{"compound": "Ce3Pd3Bi4", "space_group": "I-43d", "method": "vdW-DF-cx", "net moment [μB per atom]": 0.00}
{"compound": "Sr2Si5N8", "space_group": "Pmn21", "method": "AM05", "energy of formation [eV per atom]": -1.23}
{"compound": "NbFeSb", "space_group": "F-43m", "method": "vdW-DF-cx", "longitudinal speed of sound [km/s]": 5.80, "transverse speed of sound [km/s]": 3.12, "Debye temperature [K]": 401, "measured": "Debye temperature 375 K (polycrystal, calorimetric, C/T vs T² fit below 11 K)"}
{"compound": "ThS", "space_group": "Fm-3m", "method": "DFT (r2SCAN)", "lattice constant a [Å]": 5.724, "measured": "a = 5.69 Å (B1)"}
{"compound": "KBiSe2", "space_group": "R-3m", "method": "DFT (LDA)", "calculated band gap [eV]": 1.08, "measured": "optical gap 1.09 eV (at room temperature, by diffuse reflectance, on a powder)"}
{"compound": "SbSBr", "space_group": "Pnma", "method": "MS2", "energy of formation [eV per atom]": -0.46}
{"compound": "tetragonal KO2", "space_group": "I4/mmm", "method": "vdW-DF3-opt2", "spin moment of O [μB]": 0.33}
{"compound": "Heusler Co2TiAl", "space_group": "Fm-3m", "method": "BLYP", "net moment [μB per atom]": 0.25, "measured": "saturation moment per atom 0.185 μB (L2_1 Heusler)"}
{"compound": "Cs2HgCl4", "space_group": "Pnma", "method": "DFT-PBE", "calculated least direct gap [eV]": 3.02}
{"compound": "Bi2CdS4", "space_group": "C2/m", "method": "r²SCANh", "energy of formation [eV per atom]": -0.53}
{"compound": "CaTa4O11", "space_group": "P6322", "system": "structure relaxed at the r²SCAN level", "method": "G₀W₀@r²SCAN", "calculated band gap [eV]": 5.50, "measured": "band gap 4.4 eV (powder)"}
{"compound": "NaCaB5O6(OH)6·5H2O", "space_group": "P-1", "method": "DFT-PBEsol", "lattice constant a [Å]": 6.549, "lattice constant b [Å]": 8.636, "lattice constant c [Å]": 12.671, "cell angle α [degrees]": 104.72, "cell angle β [degrees]": 90.61, "cell angle γ [degrees]": 108.24}
{"compound": "fluorite CdF2", "method": "DFT (r2SCAN)", "elastic constant C33 [GPa]": 191, "elastic constant C44 [GPa]": 24.0, "elastic constant C66 [GPa]": 24.0, "measured": "C44 22 GPa (fluorite, single crystal, 295 K)"}
{"compound": "Y3Fe5O12", "space_group": "Ia-3d", "method": "r²SCAN0", "isotropic shear modulus [GPa]": 84.2, "isotropic Young's modulus [GPa]": 218, "isotropic Poisson's ratio": 0.294, "elastic constant C11 [GPa]": 290, "elastic constant C12 [GPa]": 119, "elastic constant C13 [GPa]": 119, "measured": "shear modulus 78.33 GPa (garnet, 293 K, Hill average of single-crystal elastic constants, ultrasonic pulse), Young's modulus 200.5 GPa (polycrystal, 295 K), Poisson's ratio 0.294 (garnet, cubic, 293 K, Hill average of single-crystal constants, ultrasonic pulse), C11 269 GPa (garnet, single crystal, 298 K), C12 110.6 GPa (garnet, 298 K)"}
{"compound": "NaSc(SeO3)2", "space_group": "Pnma", "system": "on the r2SCAN structure", "method": "DD-r²SCANH with spin-orbit coupling", "calculated band gap [eV]": 6.84, "measured": "optical gap 5.5 eV (298 K, UV-vis diffuse reflectance)"}
{"compound": "GdB6", "space_group": "Pm-3m", "method": "optB88-vdW", "isotropic shear modulus [GPa]": 98.4, "isotropic Young's modulus [GPa]": 247, "isotropic Poisson's ratio": 0.256, "elastic constant C11 [GPa]": 461, "elastic constant C12 [GPa]": 23.2, "elastic constant C13 [GPa]": 23.2, "measured": "Young's modulus 209 GPa (polycrystal, 96.7% dense), C11 467 GPa (single crystal, 200 K, ultrasonic), C12 51 GPa (single crystal, 200 K, ultrasonic)"}
{"compound": "ZrTe3O8", "space_group": "Ia-3", "method": "RPBE", "remark": "of the electrons alone, at long wavelengths", "refractive index": 2.08, "birefringence": 0.000}
{"compound": "ThSi2", "space_group": "P6/mmm", "system": "on the r2SCAN structure", "method": "RPA", "energy of formation [eV per atom]": -0.47, "measured": "formation enthalpy -174.1 kJ/mol, or -0.6015 eV/atom (hexagonal, 298 K)"}
{"compound": "calcite-type VBO3", "method": "DFT (r2SCAN)", "lattice constant a [Å]": 4.626, "lattice constant c [Å]": 14.545, "measured": "a = 4.573, c = 14.32 Å (diffraction)"}
{"compound": "C15 GdIr2", "method": "PBE0", "volume [Å³ per atom]": 17.9, "measured": "volume 17.93 Å³/atom (diffraction)"}
{"compound": "α-Ca", "method": "r²SCAN+D4", "net moment [μB per atom]": 0.00}
{"compound": "VCo3", "space_group": "P63/mmc", "method": "BLYP", "volume [Å³ per atom]": 11.3, "measured": "VCo3 (P6/mmm): volume 11.21 Å³/atom (diffraction)"}
{"compound": "delta-CsPbI3", "space_group": "Pnma", "method": "LAK", "energy of formation [eV per atom]": -1.20, "measured": "formation enthalpy -538.9 kJ/mol, or -1.117 eV/atom (solution calorimetry in DMSO)"}
{"compound": "rock-salt LiCl", "space_group": "Fm-3m", "system": "on the r2SCAN structure", "method": "r²SCAN with independent particles and HSE06's gap", "electronic permittivity": 2.93, "measured": "electronic permittivity 2.78"}